DFT results

Pb4SnTe5 in R-3m / LDA / calculated minimum direct band gap 0.405 eV [measured: Pb0.8Sn0.2Te (alloy, Fm-3m): band gap = 0.21 eV (300 K, p-type, near-surface region, from extrapolation of capacitance curve, electrolyte capacitance-voltage)]
CaZnBr2 in R-3m, in the unit cell of CaHgBr2 / evGW0@r2SCAN / calculated minimum direct band gap 5.543 eV
rock-salt indium(III) nitride in Fm-3m, ε_biax = -0.8% in the (110) plane / r²SCAN / lowest zone-center optical phonon frequency (negative if imaginary) 285.2 cm-1
MoSi in Pm-3m / MS2 / average DOS within approximately ±0.2 eV of the Fermi level 1.171 states/eV per atom / average vF 4.373 10⁵ m/s
InAuSb2 in P-4m2 / r²SCAN / E_f -0.02 eV per atom
EuMg2Au in Cmcm / HSE06 / calculated bandgap energy 0.00 eV
HfV4W in F-43m / r²SCAN (remark: without LO-TO splitting) / highest phonon wavenumber at q = 0 (without LO–TO splitting) 348 cm-1
Li5CuO2Te in P4/mmm / r²SCAN (remark: doubtful) / directionally averaged hole effective mass (harmonic mean) 0.458 m₀
RuW2N3 in R32 / PET-MAD-S 1.6 (machine-learned potential) / V/N 10.0 Å³ per atom
ScSn in Cmcm / BEEF-vdW / average DOS within approximately ±0.2 eV of the Fermi level 0.629 states/eV per atom / average vF 4.034 10⁵ m/s
In2PSb in Cm / HSE06 / V/N 30.0 Å³ per atom
thallium bismuth disulfide (TlBiS2) in R3m, in the unit cell of TlBiSe2 / GLLB-SC / calculated minimum direct band gap 2.163 eV [measured: unstrained TlBiS2 (R-3m): band gap = 0.4 eV]
MnPd2Pb in Fm-3m, +1.2% biaxial strain in the (001) plane / TM / magnetic moment per atom 1.06 μB/atom
Mg2ZnO3 in P4/nmm, +1.5% strain applied along the [100] axis / PET-OMat-S (machine-learned potential) / V/N 9.9 Å³ per atom
CaIrSn in P4/nmm / MACE-MPA-0 (machine-learned potential) / bulk modulus B 50 GPa
VTeSe in P2/m / BEEF-vdW (remark: doubtful: it relaxed to a cell whose proportions differ from the given one's by over 8%) / magnetic moment per atom 0.28 μB/atom
BaAu2Te2 in P-3m1 / rev-vdW-DF2 / elastic stiffness c44 7.27 GPa / VRH Poisson's ratio 0.341
BiAlO3 in R-3, in the unit cell of BiGaO3 / r2SCAN+D3(BJ) / mean NN distance 1.961 Å / average of the 6 shortest interatomic distances from the Al site 1.927 Å
Ba3Sc2ZrS5O4 in P1 / r²SCAN / electron effective mass 2.53 m₀
Na2LiTlI4 in Cmmm / LDA / calculated bandgap energy 2.45 eV
CdHg2Mn2O5 in R3m / HSE06 / magnetic moment per atom 0.99 μB/atom
GeSi4 in I-4m2, P = 1.5 GPa / r²SCAN / V/N 20.3 Å³ per atom
NbV3Ni8 in Immm, ε_biax = +0.5% in the (001) plane / CHGNet 0.3.0 (machine-learned potential) / ΔE vs. the undeformed cell 0.627 meV atom⁻¹ / average of the two in-plane principal stresses (tension taken as positive) 1.640 GPa
Sn4GeTe5 in I4 / PBEsol / V/N 30.2 Å³ per atom
NbSn2PtTe8 in P2/m / HSE06+D3(BJ) / calculated bandgap energy 0.00 eV
rutile stannic oxide, ε_biax = -3.6% in the (100) plane / HSE06 / lowest zone-center optical phonon frequency (negative if imaginary) 138.3 cm-1
LaRu2SiAs in I4mm, P = 2 GPa / r²SCAN / average DOS within approximately ±0.2 eV of the Fermi level 0.419 states/eV per atom
PtSSe in R-3m, +1.8% shear, axes [1-100] and [0001] / sX-LDA (remark: doubtful: the gap is so narrow that the bands may be crossed or inverted) / calculated minimum direct band gap 0.911 eV
Mg2PbSe4 in I-42m / LDA / elastic stiffness c33 50.41 GPa / elastic stiffness c44 21.20 GPa / VRH Poisson's ratio 0.291 / speed of sound (longitudinal, polycrystalline) 2.886 km s⁻¹ / speed of sound (shear waves, polycrystal) 1.567 km s⁻¹ / θD from the mean sound velocity 173.6 K
Ti2Ga in Cmcm / r2SCAN+SOC / E_f -0.40 eV per atom [measured: Ti2Ga (P63/mmc): formation enthalpy = -117 kJ/mol (give or take 0.015, by high-temperature direct synthesis calorimetry)]
Rb2HfBr4I2 in C2/m / r²SCAN / lowest zone-center optical phonon frequency (negative if imaginary) 16.79 cm-1
silver aluminum diselenide (AgAlSe2) in P42/m / PET-MAD-S 1.6 (machine-learned potential) / E_f -0.67 eV per atom